## Nb<sub>3</sub>Be<sub>3</sub>C (space group Fd-3m)
r2SCAN results
D<sub>calc</sub>: 5.93 g/cm³
energy relative to the most stable decomposition products: 128 meV atom⁻¹
E<sub>coh</sub>: 5.75 eV per atom
N(E<sub>F</sub>): 0.55 per eV per atom

## (10-1)-oriented Sc<sub>3</sub>MoN<sub>4</sub> surface (space group P2/c)
r2SCAN results
E<sub>vac</sub> − E<sub>VBM</sub>: 2.8 eV

## Pd5GaP (space group P4/mmm), (101) surface
r2SCAN results
surface energy γ: 1.5 J/m²

## TiMoN<sub>2</sub> (space group Pnma)
a learned potential, on slabs that it relaxed and DFT didn't results
mean surface energy γ of the equilibrium morphology (slabs relaxed by ML force field, not by DFT): 2.365 J/m²
area fraction of the dominant facet family in the Wulff shape (MLIP-relaxed slabs, no DFT relaxation): 29 %
flatness of the equilibrium crystal shape from slabs relaxed with a machine-learning potential rather than DFT: 1.09
elongation of the Wulff polyhedron based on surface slabs relaxed by a machine-learned force field instead of DFT: 1.03
equilibrium morphology sphericity (slabs optimised by ML potential, not by DFT): 0.96

## SrCu<sub>2</sub>Ga (space group R-3m)
r²SCAN+rVV10 results
average volume per atom: 20 A^3/atom
lab value: volume = 20.96 Å³/atom (diffraction)

## (010)-oriented YPdCd<sub>2</sub> surface (space group Cmcm)
r2SCAN results
surface energy γ: 1.1 J/m²

## (010)-oriented TiGeSi surface (space group Cmcm)
RPBE results
RPBE ΔE<sub>ads</sub>(*H): 0.202 eV

## Sc4Al2O (space group I4/mmm)
r2SCAN results
bulk modulus: 85 GPa

## Sc16GaGe7Se32 (space group P-43m)
HSEsol results
formation energy per atom: -1.4 eV per atom

## (105)-oriented Y<sub>5</sub>Sb<sub>4</sub>Se surface (space group Immm)
RPBE results
remark: on (105), next to Sb and Y, at a higher saddle than the lowest, with the bond at 1.40 Å
E<sub>TS</sub> for N<sub>2</sub> dissociation in RPBE: 2.899 eV

## (40-1)-oriented NbW<sub>4</sub> surface (space group C2/m)
r2SCAN results
surface energy γ: 3.3 J/m²

## (211)-oriented CdRh<sub>2</sub>O<sub>4</sub> surface (space group Fd-3m)
r2SCAN results
surface energy γ: 1.8 J/m²

## Ba<sub>3</sub>ZnO<sub>4</sub> (space group R-3c)
HSE06 results
magnetic moment: 0.0 Bohr magnetons per atom

## CsLaCdTe3 (space group Cmcm), (010) surface
the study of adsorption in HSE06 (starting from r²SCAN+rVV10's structures) results
E<sub>ads</sub>(H) from HSE06: 1.68 eV

## Bi<sub>4</sub>SiTe<sub>7</sub> (space group P-3m1)
HSE06 results
computed minimum direct band gap: 0.93 eV
computed SOC-corrected band gap: 0.00 eV

## AlGeO<sub>3</sub> (space group P-31m)
HSE06 results
magnetic moment: 0.0 Bohr magnetons per atom

## LiMn2Al8 (space group Cm)
r2SCAN results
D<sub>calc</sub>: 3.39 g/cm³
energy relative to the most stable decomposition products: 40 meV atom⁻¹
E<sub>coh</sub>: 3.51 eV per atom
N(E<sub>F</sub>): 0.44 per eV per atom

## Hf<sub>6</sub>PtBi<sub>2</sub> (space group P-62m)
r2SCAN results
bulk modulus: 126 GPa

## (210)-oriented Ru<sub>2</sub>FeSn surface (space group Fm-3m)
r²SCAN+rVV10 results
surface energy γ: 2.7 J/m²

## Cs3(SH)S (space group P21/c)
r²SCAN+rVV10 results
D<sub>calc</sub>: 3.61 g/cm³
energy relative to the most stable decomposition products: 44 meV atom⁻¹
E<sub>coh</sub>: 2.89 eV per atom

## HfZr<sub>8</sub>Nb<sub>7</sub>C<sub>16</sub> (space group P-1)
r2SCAN results
magnetic moment: 0.0 Bohr magnetons per atom

## Pd4S (space group P-421c), (112) surface
the study of adsorption in HSE06 (starting from r²SCAN's structures) results
E<sub>ads</sub>(H) from HSE06: -0.67 eV

## Ca<sub>5</sub>MnO<sub>6</sub> (space group C2/m)
r2SCAN results
average volume per atom: 13 A^3/atom

## (111)-oriented CrNiRh<sub>2</sub> surface (space group P4/mmm), ISPIN = 1
r2SCAN results
surface energy γ: 2.2 J/m²